DFT results

| Crystal | Space group | Method | V/N [Å^3/atom] | experimental value |
|---|---|---|---|---|
| hexagonal La$_2$Mn$_3$Cu$_9$As$_7$ | P-6 | r2SCAN | 17.4 | volume 16.37 Å³/atom (173 K, diffraction) |